Task: estimate the rVV10 result for AsNiS<sub>4</sub> [C2/m].
Answer: mean density of states in a window of roughly ±0.2 eV centred on E<sub>F</sub> 0.623 states/eV per atom, Voigt–Reuss–Hill shear modulus 16.61 GPa, E<sub>Hill</sub> 44.21 GPa and ν (Hill average) 0.331

Q: What does r²SCAN+D3(BJ) give for CdI2-type silicon disulfide?
A: The volume per atom is 18.0 Å³/atom.
Measurements on SiS2 (I-42d) find a volume of 21.34 Å³/atom (diffraction).

Task: estimate the N12 result for rock-salt CdS [Fm-3m] (+1% uniaxial strain along [110]).
Answer: volume per atom 19.9 Å³/atom
In experiments on unstrained CdS (F-43m), the volume is 24.81 Å³/atom (diffraction).

Task: estimate the PET-OMat-S (machine-learned potential) result for BaGa<sub>2</sub>In<sub>2</sub>SrZn<sub>4</sub> [Amm2].
Answer: lowest Γ-point phonon frequency excluding acoustic modes (imaginary reported as negative) 31.23 cm-1

Q: What does HSE06 give for AsK<sub>2</sub>Mg<sub>2</sub>Sb [P4mm]?
A: The calculated VBM–CBM gap is 1.77 eV.

Task: estimate the GGA-PBEsol result for Cd<sub>7</sub>S<sub>3</sub>Te<sub>4</sub> [Imm2].
Answer: lowest Γ-point phonon frequency excluding acoustic modes (imaginary reported as negative) 24.03 cm-1

Task: estimate the GGA-PBEsol result for Ge<sub>2</sub>HgO<sub>6</sub>Zn [R3] (remark: without LO-TO splitting).
Answer: maximum zone-center phonon frequency (no LO-TO splitting) 694 cm-1

Task: estimate the GGA-PBEsol result for NaAlSe2 [R-3m].
Answer: incompressibility 51 GPa

Task: estimate the N12 result for rock salt lead(II) selenide (uniaxially strained by -2.4% along [111]).
Answer: E<sub>strained</sub> − E<sub>unstrained</sub> 2.518 meV atom⁻¹ and axial stress under uniaxial loading (tensile positive) -1.091 GPa

Q: What does GGA-PBEsol give for Fe<sub>2</sub>MnRh<sub>3</sub>Zr<sub>6</sub> [Cmmm] (remark: doubtful: it relaxed to a cell whose proportions differ from the given one's by over 8%)?
A: The mean density of states in a window of roughly ±0.4 eV centred on E<sub>F</sub> is 0.695 states/eV per atom, the spin polarization ratio near the Fermi energy is 23.11 %, the max. Γ phonon freq. (computed cell) is 253.0 cm-1, the largest single-site spin moment (m<sub>max</sub>) is 0.922 μ_B and the ΔH<sub>mix</sub> relative to Zr<sub>2</sub>MnRh (P4/mmm) and Zr<sub>2</sub>FeRh (P4/mmm) is 5.185 meV atom⁻¹.

Task: estimate the r²SCAN+rVV10 result for titanium diselenide [P6<sub>3</sub>mc].
Answer: lowest Γ-point phonon frequency excluding acoustic modes (imaginary reported as negative) 21.63 cm-1

Q: What does r²SCAN give for niobium subcarbide [P-3m1] (uniaxially strained by -1.2% along [0001])?
A: The mean density of states in a window of roughly ±0.2 eV centred on E<sub>F</sub> is 0.353 states/eV per atom, the ⟨v<sub>F</sub>⟩ is 3.394 10⁵ m/s, the E<sub>strained</sub> − E<sub>unstrained</sub> is 2.626 meV atom⁻¹ and the axial stress under uniaxial loading (tensile positive) is -4.931 GPa.

Task: estimate the r²SCAN result for CdSe<sub>2</sub>Zn [P-4m2] (under biaxial strain of +2% in the (001) plane).
Answer: E<sub>strained</sub> − E<sub>unstrained</sub> 3.177 meV atom⁻¹ and mean in-plane normal stress in the tension-positive convention 1.110 GPa

Task: estimate the GGA-PBEsol result for lead hafnate [R3c].
Answer: volume per atom 13.8 Å³/atom
Experiment gives PbHfO3 (Pbam) a volume of 14.10 Å³/atom (100 K, diffraction).

Task: estimate the PET-MAD-S 1.6 (machine-learned potential) result for BaCdSr<sub>3</sub>Zn [Amm2].
Answer: volume per atom 40.6 Å³/atom

Q: What does HSEsol give for AlCr<sub>2</sub>Mn<sub>3</sub> [P4/mmm] (under biaxial strain of +1.5% in the (001) plane)?
A: The lowest Γ-point phonon frequency excluding acoustic modes (imaginary reported as negative) is 127.1 cm-1.